First-principles data

## antifluorite magnesium stannide
r²SCAN results
remark: without LO-TO splitting
highest zone-center phonon: 224 cm⁻¹
experimental value: highest zone-centre phonon 221 cm⁻¹ (antifluorite, ceramic, 300 K, Raman spectroscopy)

## Ga$_2$Al$_2$PSb$_3$ in #160
MACE-MPA-0 (machine-learned potential) results
elastic constant C44: 24.37 GPa

## LiNbO3-type InFeO$_3$, +2% (11$\bar{2}$0) biaxial strain
GGA-PBEsol results
remark: not the ground state
density of states within about 0.2 eV of the Fermi level: 0.776 states/eV per atom
spin polarisation near the Fermi level: -62.57 %
largest spin moment on one atom: 2.851 μB

## Sn$_2$GeSiO$_8$ in #12
WC results
calculated band gap: 1.5 eV

## SnSi$_2$ in #156
GGA-PBE results
remark: doubtful: the gap is so narrow that the bands may be crossed or inverted
calculated band gap: 0.0 eV

## SnSO$_5$ in #62
SevenNet-0 (machine-learned potential) results
formation energy: -1.3 eV per atom

## Zr$_2$VRu$_3$Si$_3$ in #38, +1.5% axial strain in the [001] direction
GGA-PBEsol results
volume: 15 Å³ per atom

## hexagonal indium nitride, +2.4% (0001) biaxial strain
GFN1-xTB (tight binding) results
remark: without LO-TO splitting
highest zone-center phonon: 417 cm⁻¹
experimental value: InN (F-43m): highest zone-centre phonon 457 cm⁻¹ (film, Raman scattering)

## cubic perovskite strontium titanate, at 6 GPa
GGA-PBE results
electron effective mass: 0.53 electron masses
experimental value: SrTiO3 (Pm-3m): electron mass 1.8 mₑ (roughly, a density-of-states mass, at light doping, below 9 K, from the electronic specific heat, on Nb-doped single crystals)

## ordered PtGe$_{0.375}$Si$_{0.625}$ in #6, -1% axial strain in the [100] direction
PET-OMAD-S (machine-learned potential) results
volume: 15 Å³ per atom

## CoNi2Si in Fm-3m
GGA-PBE results
magnetic moment: 0.3 μB per atom

## Sr$_2$Cu$_2$SiGe in #25, +1% (001) biaxial strain
PET-MAD-S 1.6 (machine-learned potential) results
volume: 23 Å³ per atom

## rutile HfO2 in P42/mnm
LDA (VWN) results
remark: doubtful: it includes the strain energy of another functional's geometry
energy relative to the Pca21 structure: 63.46 meV/atom

## CoAl2O4 in Fd-3m
r²SCAN results
largest spin moment on one atom: 2.432 μB
experimental value: ordered moment 1.9 μB (spinel, for Co, collinear, along [001])

## ordered Ga$_{0.5}$Al$_{0.5}$P in #156, at 2 GPa
GGA-PBE results
volume: 20 Å³ per atom

## IrMn in P4/mmm, -3% uniaxial strain along [110]
LAK results
remark: doubtful
largest spin moment on one atom: 3.210 μB